Computed values

Crystal  Symmetry  System  Functional  Mean atomic volume [Å³ per atom]  measured
tetragonal sodium bismuth sulfide  P4/mmm, No. 123  -  PBE  23.3  -
trigonal Al2PAs  P3m1, No. 156  under biaxial strain of +1% in the (0001) plane  GFN1-xTB (tight binding)  21.8  -
tetragonal STO  P4mm, No. 99  -  LDA  11.5  SrTiO3 (Pm-3m): volume 11.91 Å³/atom (diffraction)
orthorhombic TaV2NbSi4  Pmmm, No. 47  at a pressure of 8 GPa  PET-OMat-S (machine-learned potential)  13.8  -
hexagonal Lu2CoIn3  P63/mmc, No. 194  non-spin-polarized  PBEsol  20.6  -
tetragonal LiCdH2  P4/mmm, No. 123  -  LAK  13.0  -
orthorhombic CdZnSnO4  Imma, No. 74  uniaxially strained by -4.5% along [100]  PBEsol  12.6  -
orthorhombic Sn4SiGe5  Imm2, No. 44  uniaxially strained by +3% along [010]  PBE  28.8  -
TiMo2SnS8  C2/m  -0.8% biaxial strain in the (001) plane  GFN1-xTB (tight binding)  19.1  -
La2ScTiO6  P4/mmm  -  SevenNet-l3i5 (machine-learned potential)  13.0  -
rhombohedral LaYAl2O6  R32, No. 155  under biaxial strain of -1% in the (0001) plane  revPBE  10.8  -
orthorhombic ZrTiSi2  Pmn21, No. 31  -  PET-OMAD-S (machine-learned potential)  15.9  -
tetragonal MgLa2Ge2  P4/mbm, No. 127  -  PET-OMat-S (machine-learned potential)  26.2  -
trigonal neodymium oxyselenide  P-3m1, No. 164  -  PET-OMat-S+D3(BJ) (machine-learned potential)  19.3  volume 19.12 Å³/atom (diffraction)
cubic GeZrO3  Pm-3m, No. 221  -  r2SCAN  13.9  -
hexagonal Hf3ReS8  P-6m2, No. 187  at a pressure of 1.5 GPa  PBE+D3(BJ)  19.7  -